| crystal | space group | system | theory | remark | result | experiment |
|---|---|---|---|---|---|---|
| Hf2Mo | C2/m | - | MS0 | - | density of states within about 0.2 eV of the Fermi level 0.871 states/eV per atom | - |
| hexagonal Sc4C2SbAs | P-6m2, No. 187 | under biaxial strain of -1% in the (11-20) plane | r²SCAN | - | density of states within about 0.2 eV of the Fermi level 0.249 states/eV per atom; energy relative to the unstrained cell 1.684 meV/atom; mean in-plane stress, positive in tension -1.805 GPa | - |
| orthorhombic LaRuC2 | Amm2, No. 38 | - | r2SCAN+rVV10 | - | density of states within about 0.2 eV of the Fermi level 0.391 states/eV per atom; mean Fermi velocity 3.941 10⁵ m/s | - |
| tetragonal LaAgPb2Al | I-4m2, No. 119 | at the lattice parameters of LaAgGa2Al | HSE | - | density of states within about 0.2 eV of the Fermi level 0.321 states/eV per atom | - |
| hexagonal LaCoZn | P-62m, No. 189 | at the lattice parameters of LaIrZn | optB88-vdW | - | density of states within about 0.2 eV of the Fermi level 0.764 states/eV per atom | - |
| Ti2ZrRuN4 | P-6m2 | at 6 GPa | HSE12 | - | density of states within about 0.2 eV of the Fermi level 0.461 states/eV per atom | - |
| orthorhombic La3LuBiSb3 | Amm2, No. 38 | ε_biax = +1.5% in the (001) plane, all other strains zero | HSE | - | density of states within about 0.2 eV of the Fermi level 0.067 states/eV per atom | - |
| rhombohedral Bi3S4 | R-3m, No. 166 | under biaxial strain of -1.6% in the (0001) plane | r2SCAN+D3(BJ) | - | density of states within about 0.2 eV of the Fermi level 0.338 states/eV per atom; mean in-plane stress, positive in tension -1.408 GPa | - |
| hexagonal Au2InGa2 | P6_3/mmc, No. 194 | uniaxial strain ∥ [0001]: +3% | rev-vdW-DF2 | - | density of states within about 0.2 eV of the Fermi level 0.342 states/eV per atom; uniaxial stress, positive in tension 3.193 GPa | - |
| cubic Cr3Sn | Pm-3n, No. 223 | at the lattice parameters of Mo3Sn | r²SCAN | - | density of states within about 0.2 eV of the Fermi level 1.429 states/eV per atom; spin polarisation near the Fermi level 68.38 %; largest spin moment on one atom 3.304 μB | - |
| cubic PtPdSi | F-43m, No. 216 | - | r²SCAN | doubtful | density of states within about 0.2 eV of the Fermi level 0.449 states/eV per atom; mean Fermi velocity 6.639 10⁵ m/s; energy relative to the Pnma structure 25.87 meV/atom | - |
| cubic LaCeMn2Al6 | Fm-3m, No. 225 | - | GGA-PBEsol | doubtful | density of states within about 0.2 eV of the Fermi level 1.353 states/eV per atom; largest spin moment on one atom 0.643 μB | - |
| tetragonal Pd2AgCu3 | P4/mmm, No. 123 | - | BEEF-vdW | - | density of states within about 0.2 eV of the Fermi level 0.235 states/eV per atom; energy relative to the I4/mmm structure 4.28 meV/atom | - |
| monoclinic BaAuAg | C2/m, No. 12 | at the lattice parameters of SrAuAg | r²SCAN | - | density of states within about 0.2 eV of the Fermi level 0.307 states/eV per atom | - |
| hexagonal Mo4AuGeC2 | P-6m2, No. 187 | -2.4% strain along [11-20], no Poisson relaxation | HISS | - | density of states within about 0.2 eV of the Fermi level 0.368 states/eV per atom; energy relative to the unstrained cell 9.780 meV/atom; uniaxial stress, positive in tension -10.15 GPa | - |
| orthorhombic Zr3W3Ir2 | Pmm2, No. 25 | - | MS-PBEl | - | density of states within about 0.2 eV of the Fermi level 0.667 states/eV per atom | - |
| cubic CaNiO3 | Pm-3m, No. 221 | - | r2SCAN+rVV10 | doubtful | density of states within about 0.2 eV of the Fermi level 0.593 states/eV per atom; largest spin moment on one atom 0.571 μB | - |
| Sc5Fe4Ga | P4/mmm | - | r²SCAN | doubtful | density of states within about 0.2 eV of the Fermi level 1.066 states/eV per atom | - |
| monoclinic Mo5Ir3Ni2 | Cm, No. 8 | under 10 GPa pressure | GGA-PBEsol | - | density of states within about 0.2 eV of the Fermi level 0.860 states/eV per atom | - |
| UPdAs2 | P4/nmm | - | SCAN+rVV10 | - | density of states within about 0.2 eV of the Fermi level 1.763 states/eV per atom; spin polarisation near the Fermi level 88.80 %; largest spin moment on one atom 1.709 μB | ordered moment = 1.69 μB (for U, 8.7 K, neutron diffraction) |
| trigonal Sn2MoSe2Te4 | P3m1, No. 156 | - | HSE | - | density of states within about 0.2 eV of the Fermi level 0.274 states/eV per atom | - |
| rhombohedral Ni2CuIn4 | R-3m, No. 166 | at the lattice parameters of Ni2AuIn4 | r²SCAN | - | density of states within about 0.2 eV of the Fermi level 0.494 states/eV per atom; shear modulus (Hill average) 22.08 GPa; Young's modulus (Hill average) 59.69 GPa; elastic constant C11 91.90 GPa; elastic constant C12 58.01 GPa; elastic constant C13 54.08 GPa | - |
| Ti4CoAg | P4/mmm | - | r²SCAN | - | density of states within about 0.2 eV of the Fermi level 0.588 states/eV per atom; spin polarisation near the Fermi level 7.42 %; largest spin moment on one atom 1.163 μB | - |
| tetragonal ordered In0.5Ga0.5Sb | P4/mmm, No. 123 | - | GGA-PBEsol | - | density of states within about 0.2 eV of the Fermi level 0.558 states/eV per atom; mean Fermi velocity 8.979 10⁵ m/s | - |